compound	space group	system	theory	calculated widest gap near the Fermi level [eV]	calculated gap between filled and empty levels [eV]	experimental value
MgZn4O5	R3m	-	mBJ	2.739	2.739	Mg0.2Zn0.8O (wurtzite, P63mc): band gap = 3.58 eV (film, 300 K, UV-Vis transmittance and reflectance)
SiSn	Pmm2	-	hybrid DFT (HSE06)	0.367	0.367	-
Ba2LaTaO6	R-3	-	DFT (r2SCAN)	4.225	4.225	-
HfSSe	-	2D sheet	DFT (r2SCAN)	1.235	1.235	-
scheelite-type BaWO4	I41/a	Sr substituting for Ba, 1 in 4	PBE0@PBE	7.043	7.043	-
Li2TaNbO6	R3, No. 146	neutral native O interstitial, 40-atom cell	DFT (PBEsol)	2.831	2.831	-
Ga2AlN3	P3m1, No. 156	-	HSE06@PBE	3.705	3.705	Ga2AlN3 (alloy, P63mc): band gap = 4.09 eV (film, photoluminescence peak)
Hf3TiO8	I-42m, No. 121	neutral O-site vacancy (3-fold site), 24-atom cell	r2SCANh	2.870	1.372	-